{"formula": "wurtzite indium monoantimonide", "sg": "P63mc", "case": "+3% biaxial strain parallel to (11-20)", "xc": "LDA", "calculated band gap [eV]": 0.00, "lab value": "unstrained InSb (cubic, F-43m): band gap 0.18 eV (300 K)"}
{"formula": "AlGaMgO4", "sg": "Imma", "case": "(001)-plane biaxial strain: +2%, cell clamped out of plane", "xc": "PBE", "electron effective mass [m_0]": 0.31}
{"formula": "HfGeSi4N8", "sg": "Pm", "case": "+1.2% biaxial strain parallel to (001)", "xc": "PBE", "hole effective mass (harmonic mean over directions) [m_0]": 1.356}
{"formula": "SnZnSi2O7", "sg": "C2", "xc": "PBE", "enthalpy of formation [eV/atom]": -2.09}
{"formula": "FeBi2ScO6", "sg": "C2/m", "xc": "PBE", "DOS near EF (about ±0.2 eV) [states/eV per atom]": 0.420, "spin polarization P close to the Fermi level [%]": -75.78, "maximum atom-resolved spin moment [μB]": 2.329}
{"formula": "Pt3Zn3SnSb", "sg": "Pmm2", "case": "+1.5% biaxial strain in the (100) plane, other dimensions held", "xc": "LDA", "DOS near EF (about ±0.2 eV) [states/eV per atom]": 0.307}
{"formula": "ordered Mg0.5Zn0.5O", "sg": "P-6m2", "case": "-0.75% biaxial strain parallel to (10-10)", "xc": "PBE+U", "electron effective mass [m_0]": 0.26}
{"formula": "ordered W0.75Mo0.25Se2", "sg": "Pmm2", "case": "(010)-plane biaxial strain: +1.5%, cell clamped out of plane", "xc": "GFN1-xTB (tight binding)", "hole effective mass (harmonic mean over directions) [m_0]": 0.702, "strain energy [meV atom⁻¹]": 5.111, "mean in-plane stress σ∥ (positive = tensile) [GPa]": 2.756}
{"formula": "tin monocarbide (SnC)", "sg": "F-43m", "case": "constrained to the TiC lattice", "xc": "r²SCAN", "mean nearest-neighbour (NN) spacing [Å]": 2.045, "Sn-site bond length averaged over the 4 nearest neighbours [Å]": 2.045}
{"formula": "B2 ZrRu", "sg": "Pm-3m", "case": "constrained to the CuZr lattice", "xc": "PBE", "DOS near EF (about ±0.2 eV) [states/eV per atom]": 0.305, "mean Fermi speed [10⁵ m/s]": 5.960}
{"formula": "NaK2Cl3", "sg": "P-3m1", "case": "+0.75% biaxial strain parallel to (0001)", "xc": "GW (G₀W₀@LDA)", "calculated smallest direct gap [eV]": 7.994}
{"formula": "ordered In0.25Ga0.75Te0.375Se0.625", "sg": "P3m1", "case": "shear strain of +3.6% between the [1-100] and [0001] directions", "xc": "r2SCAN+D3(BJ)", "mean nearest-neighbour (NN) spacing [Å]": 2.531, "shortest center-to-vertex distance in the In coordination polyhedron [Å]": 2.625, "maximum distance from In to its first-shell neighbors [Å]": 2.780}
{"formula": "Ga2AlAs3", "sg": "I-4m2", "xc": "PBEsol", "calculated smallest direct gap [eV]": 0.831}
{"formula": "GeSSe", "case": "sheet", "xc": "revPBE+D3(BJ)", "remark": "doubtful: so small a gap may close between the k-points", "calculated band gap [eV]": 0.05}
{"formula": "B4NP2As", "sg": "Amm2", "case": "at 12 gigapascals", "xc": "AM05", "volume [Å³ per atom]": 10.0}
{"formula": "ReMo2NbS8", "sg": "P-6m2", "case": "(0001)-plane biaxial strain: +1.6%, cell clamped out of plane", "xc": "PBE+D3(BJ)", "magnetization M [μB per atom]": 0.04}
{"formula": "ordered Hf0.5Zr0.5S2", "sg": "I41/a", "xc": "LDA", "remark": "doubtful: it includes the strain energy of another functional's geometry", "enthalpy of formation [eV/atom]": -1.50}
{"formula": "zinc blende aluminum monophosphide", "case": "constrained to the GaP lattice", "xc": "PBE0@PBE", "calculated band gap [eV]": 2.87, "lab value": "unstrained AlP (F-43m): band gap 2.45 eV (300 K, indirect absorption edge)"}
{"formula": "boron nitride (BN)", "sg": "P-6m2", "case": "(0001)-plane biaxial strain: +4.5%, cell clamped out of plane", "xc": "rev-vdW-DF2", "remark": "doubtful", "hole effective mass (harmonic mean over directions) [m_0]": 0.995}
{"formula": "Zn10CdCa", "sg": "P6/mmm", "case": "uniaxially strained by +3.6% along [11-20], zero transverse strain", "xc": "r²SCAN", "remark": "doubtful", "strain energy [meV atom⁻¹]": 3.962}
{"formula": "ordered Na0.5Li0.5MnO2", "sg": "P2", "case": "ε_[001] = -3%, uniaxial", "xc": "r²SCAN", "calculated band gap [eV]": 1.74}
{"formula": "lithium metaantimonate (LiSbO3)", "sg": "R-3", "case": "-3% biaxial strain parallel to (11-20)", "xc": "PBE", "unit cell dimension c [Å]": 14.34, "D_calc [g/cm3]": 5.176, "mean nearest-neighbour (NN) spacing [Å]": 1.999, "shortest center-to-vertex distance in the O coordination polyhedron [Å]": 1.984, "maximum distance from O to its first-shell neighbors [Å]": 2.091, "lattice strain perpendicular to the (11-20) planes [%]": 1.600, "lab value": "unstrained LiSbO3 (R-3): c = 14.57 Å (powder)"}
{"formula": "NiFe2", "sg": "P-3m1", "xc": "WC", "enthalpy of formation [eV/atom]": 0.05}
{"formula": "Au3Pd5Sn8", "sg": "Pm", "xc": "r2SCAN+SOC", "remark": "doubtful: it includes the strain energy of another functional's geometry", "enthalpy of formation [eV/atom]": -0.36}
{"formula": "ordered Hf0.25Zr0.25Ti0.5O2", "sg": "C222", "xc": "r²SCAN", "a [Å]": 5.507, "lattice constant b [Å]": 10.11, "unit cell dimension c [Å]": 5.507, "D_calc [g/cm3]": 5.343, "mean nearest-neighbour (NN) spacing [Å]": 1.985, "shortest center-to-vertex distance in the Hf coordination polyhedron [Å]": 2.015}
{"formula": "GeHfSiO6", "sg": "P1", "xc": "PBE", "remark": "doubtful: it includes the strain energy of another functional's geometry", "enthalpy of formation [eV/atom]": -2.48}
{"formula": "Hf3SiO8", "sg": "Cmmm", "case": "Pmmm ordered phase", "xc": "PBEsol", "volume [Å³ per atom]": 11.1}
{"formula": "Al6Ti2Nb", "sg": "C222", "xc": "PET-OMat-S (machine-learned potential)", "volume [Å³ per atom]": 16.9}
{"formula": "In2AlP2As", "sg": "Cm", "xc": "PBEsol", "enthalpy of formation [eV/atom]": -0.30}
{"formula": "WPbLi2O6", "sg": "P4/m", "xc": "PET-MAD-S 1.6 (machine-learned potential)", "lowest zone-centre optic mode frequency (negative when imaginary) [cm⁻¹]": -285.3}
{"formula": "ordered CoGe0.25Si0.75", "sg": "R3", "xc": "LDA", "lowest zone-centre optic mode frequency (negative when imaginary) [cm⁻¹]": 187.1}
{"formula": "ordered W0.5Mo0.5O3", "sg": "Pmma", "xc": "PET-OMat-S (machine-learned potential)", "remark": "without LO-TO splitting", "ω_max(Γ) [cm⁻¹]": 993}